Calculated properties

* Ca2ScPd3, (101) film, about 10 Å thick (on the ordered crystal's own axes): PBEsol lattice constant a 3.350 Å, lattice constant b 11.06 Å, mean distance to the nearest neighbour 2.753 Å, height between the outermost atoms 8.401 Å
* YbTl3 (space group Pm-3m): r²SCAN lattice constant a 4.761 Å, density 12.10 g/cm³, mean distance to the nearest neighbour 3.367 Å, shortest distance between two atoms 3.367 Å
* La-Y-Au compound LaY₃Au₂ (space group #123): PBEsol lattice constant a 3.563 Å, lattice constant c 12.25 Å, density 8.539 g/cm³, mean distance to the nearest neighbour 3.132 Å, mean distance from Au to its 8 nearest neighbours 3.066 Å
* tin ditelluride (SnTe₂) (space group #186), tin-site aluminum (Al(Sn)), substituted fraction x = 1/8: r²SCAN+D3(BJ) lattice constant a 4.138 Å, lattice constant c 12.53 Å, mean distance from the doped site to its 6 nearest neighbours 2.829 Å, change in volume per atom -2.477 %
* GdOs₂Si₂ (gadolinium osmium silicide) (space group #139), osmium-site cobalt (Co(Os)), substituted fraction x = 1/10: PBEsol lattice constant a 4.105 Å, lattice constant c 9.709 Å, mean distance from the doped site to its 4 nearest neighbours 2.313 Å, change in volume per atom -1.152 %
* LiNi2P2 (space group I4/mmm): r²SCAN lattice constant a 3.736 Å, lattice constant c 9.130 Å; vs observed: a = 3.764, c = 9.202 Å (diffraction)
* InAl5 (space group P4/mmm): r²SCAN (remark: doubtful: the k-mesh, or the interpolation on it, may be too coarse) lattice constant a 2.923 Å, lattice constant c 12.40 Å
* ScTeCl (space group #59): HSE06+D3 lattice constant a 3.883 Å, lattice constant b 5.804 Å, lattice constant c 7.748 Å, density 3.956 g/cm³, mean distance to the nearest neighbour 2.645 Å, mean distance from Te to its 4 nearest neighbours 2.907 Å